Simulation summary

NEVPT2 predicts that monoclinic Ra5Sc4O11 (Cc) has a Cr³⁺ ⁴T2 band energy of 1.68 eV and a ⁴A2→⁴T1(F) transition energy of Cr³⁺ of 2.65 eV.
r2SCAN predicts that RbLaO2 (R-3m) has a formation energy per atom of -2.8 eV per atom.
r2SCAN+rVV10 gives monoclinic Hg3SiO5 (P21/m) a volume of 14 Å³ per atom.
HSE06 defect energies in mass action predicts that 4H-SiC, doped with 10^20.1 cm⁻³ Al, grown at 2200 °C with anion share 1 (remark: in holes, at the solubility limit) has a log₁₀(doping limit/cm⁻³) of 19.38.
Our DFT code (PBEsol) gives Si: silicon with 2 Si and 1 Sn added, structure 23d033 an energy relative to the starting structure of -0.93 eV.
vdW-DF-cx predicts that trigonal BaHgI (P-3m1) (NM calculation) has a calculated VBM–CBM gap of 0.0 eV.
r2SCAN gives rocksalt PaAs a volume of 24 Å³ per atom.
VASP (PBEsol with hybrid band edges) predicts that a solid solution of 25% GaP in GaAs, grown with anion share 0.7 at 725 °C and doped with 10^19.25 carbon atoms per cm³ (remark: in holes, at the solubility limit) has a log₁₀(doping limit/cm⁻³) of 6.051.
r2SCAN gives Na3VO4 (P21/c) a volume of 13 Å³ per atom.
r2SCAN predicts that tetragonal ThW2Si2C (P4/mmm) has a net magnetization of 0.0 μ_B/atom.
r2SCAN+rVV10 gives LiLaSnSb (P4/nmm) a net magnetization of 0.0 μ_B/atom.
r2SCAN+rVV10 gives hexagonal BaGaSi (10-10) (P-6m2) an E_surf of 1.0 J/m².
r2SCAN gives the (150) surface of LaCoSi2 (Cmcm) a work function of 3.6 eV.
r2SCAN gives tetragonal TmRhSi3 (P4/nmm) a formation energy per atom of -0.6 eV per atom.
r2SCAN, against HSE06's band edges gives a selenium dopant on a bromine site in rhombohedral Sr2NBr (R-3m) an acceptor ionisation energy (EA − EV) of 0.61 eV and a deepest defect transition level, from the nearer of the VBM and CBM of 0.61 eV.
r2SCAN gives tetragonal CeFeGe3 (I4mm) a max. atomic moment of 1.44 Bohr magnetons, a saturation magnetization of 0.01 T and an unsigned degree of spin polarisation at EF of 34 %.
PBE gives tetragonal Lu2Os (I4/mcm) a volume of 23 Å³ per atom.
r2SCAN+rVV10 gives triclinic YPS4 (P-1) a density of 2.91 g/cm^3, an energy relative to competing phases of 15 meV atom⁻¹ and a cohesive energy (E_coh) of 4.59 eV per atom.
r2SCAN predicts that tetragonal Be2SiO4 (I-42d) has a formation energy per atom of -2.9 eV per atom. When Be2SiO4 (R-3) is measured, the formation enthalpy is -2117 kJ/mol (298 K).
r2SCAN+rVV10 gives Nb2Sn5 (C2/m) a density of 8.07 g/cm^3, an energy relative to competing phases of 51 meV atom⁻¹, a cohesive energy (E_coh) of 4.50 eV per atom and a DOS at the Fermi level of 0.55 per eV per atom.
r2SCAN predicts that monoclinic HfZr2 (10-2) (C2/m) has an E_surf of 1.9 J/m².
PBE predicts that C49-TiSi2 has a volume of 14 Å³ per atom. In the lab, TiSi2 (Fddd) shows a volume of 14.14 Å³/atom (diffraction).
PBE gives rhombohedral Ce2Ir5B2 (R-3m) a calculated VBM–CBM gap of 0.0 eV.
PBE predicts that SrSn (Cmcm) has a formation energy per atom of -0.7 eV per atom.